## orthorhombic cobalt boride (CoB) (Pnma)
PBEsol results
calculated density: 7.702 g/cc
nearest-neighbor distance averaged over all atoms: 1.952 Å
a: 5.078 Å
lattice constant b: 3.051 Å
lattice constant c: 3.882 Å
avg. NN distance at the Co site (7 neighbors): 2.090 Å
experiment: density 7.25 g/cm³ (orthorhombic), a = 5.25, b = 3.042, c = 3.956 Å (powder X-ray diffraction, on the paper's own axes)

## HfMoN2 (P-3m1)
PBE results
calculated density: 11.38 g/cc
nearest-neighbor distance averaged over all atoms: 2.231 Å
a: 2.963 Å
lattice constant c: 5.805 Å
avg. NN distance at the Hf site (6 neighbors): 2.268 Å

## trigonal intermetallic MnPtCu (P3m1)
PBEsol results
remark: not the ground state
calculated density: 12.96 g/cc
nearest-neighbor distance averaged over all atoms: 2.586 Å
a: 2.703 Å
lattice constant c: 6.351 Å
avg. NN distance at the Mn site (12 neighbors): 2.654 Å

## B2 AuZn (Pm-3m), -2% biaxial strain in the (001) plane
PBE results
calculated density: 13.48 g/cc
nearest-neighbor distance averaged over all atoms: 2.760 Å
distance from zinc to the closest atom in its first coordination shell: 2.760 Å
distance from Zn to its farthest first-shell neighbor: 2.760 Å
ε_⊥ (normal to the (001) plane): 3.744 %

## Au (Fm-3m)
PBE results
calculated density: 18.23 g/cc
nearest-neighbor distance averaged over all atoms: 2.938 Å
a: 4.155 Å
avg. NN distance at the Au site (12 neighbors): 2.938 Å
experiment: density 19.32 g/cm³ (cast), a = 4.079 Å (fcc, 298 K, X-ray diffraction)

## antiperovskite InSc3N, -0.5% biaxial strain in the (001) plane
PBE results
calculated density: 4.938 g/cc
nearest-neighbor distance averaged over all atoms: 2.412 Å
distance from scandium to the closest atom in its first coordination shell: 2.224 Å
distance from Sc to its farthest first-shell neighbor: 2.241 Å
ε_⊥ (normal to the (001) plane): 0.253 %

## La2CdSn (Amm2)
PBE results
calculated density: 6.537 g/cc
nearest-neighbor distance averaged over all atoms: 3.173 Å
a: 4.613 Å
lattice constant b: 4.653 Å
lattice constant c: 12.04 Å
avg. NN distance at the Sn site (2 neighbors): 2.987 Å

## monoclinic ordered MoSe1.25Te0.75 (Pm)
rev-vdW-DF2 results
calculated density: 7.166 g/cc
nearest-neighbor distance averaged over all atoms: 2.588 Å
a: 5.858 Å
lattice constant b: 3.390 Å
lattice constant c: 13.56 Å
lattice parameter β (conventional cell): 90.83 °

## AgPdGa6 (P4/mmm)
PBE results
calculated density: 6.910 g/cc
nearest-neighbor distance averaged over all atoms: 2.630 Å
a: 4.035 Å
lattice constant c: 9.338 Å
avg. NN distance at the Ag site (16 neighbors): 3.378 Å

## tetragonal intermetallic NiPt (I4_1/amd)
PBE results
calculated density: 15.69 g/cc
nearest-neighbor distance averaged over all atoms: 2.645 Å
a: 3.741 Å
lattice constant c: 7.678 Å
avg. NN distance at the Pt site (12 neighbors): 2.669 Å

## WPI (P-6m2)
rev-vdW-DF2 results
calculated density: 9.268 g/cc
nearest-neighbor distance averaged over all atoms: 2.631 Å
a: 3.379 Å
lattice constant c: 12.39 Å
avg. NN distance at the P site (3 neighbors): 2.448 Å

## alpha-VSO5, spins alternating (100) planes
PBEsol results
calculated density: 3.382 g/cc
nearest-neighbor distance averaged over all atoms: 1.517 Å
experiment: VSO5 (α, P4/n): density 3.36 g/cm³ (powder, X-ray density)

## orthorhombic Ta8C3N5 (Pmm2), Pmm2 order with 46% unlike pairs
PBE results
calculated density: 14.63 g/cc
nearest-neighbor distance averaged over all atoms: 2.191 Å
a: 3.139 Å
lattice constant b: 4.429 Å
lattice constant c: 12.69 Å

## Ta2Nb3C5 (R-3m)
r2SCAN results
calculated density: 10.39 g/cc
nearest-neighbor distance averaged over all atoms: 2.231 Å
a: 3.164 Å
lattice constant c: 38.75 Å
avg. NN distance at the C site (6 neighbors): 2.237 Å

## rhombohedral indium aluminum tin oxide (InAlSn2O6) (R3)
PBEsol results
calculated density: 6.402 g/cc
nearest-neighbor distance averaged over all atoms: 2.008 Å
a: 5.441 Å
lattice constant c: 14.42 Å
avg. NN distance at the In site (3 neighbors): 2.142 Å

## orthorhombic barium zirconium niobium oxide (Ba3ZrNb2O9) (Cmmm)
r2SCAN results
calculated density: 6.524 g/cc
nearest-neighbor distance averaged over all atoms: 2.221 Å
a: 5.845 Å
lattice constant b: 17.53 Å
lattice constant c: 4.139 Å
avg. NN distance at the Nb site (5 neighbors): 2.048 Å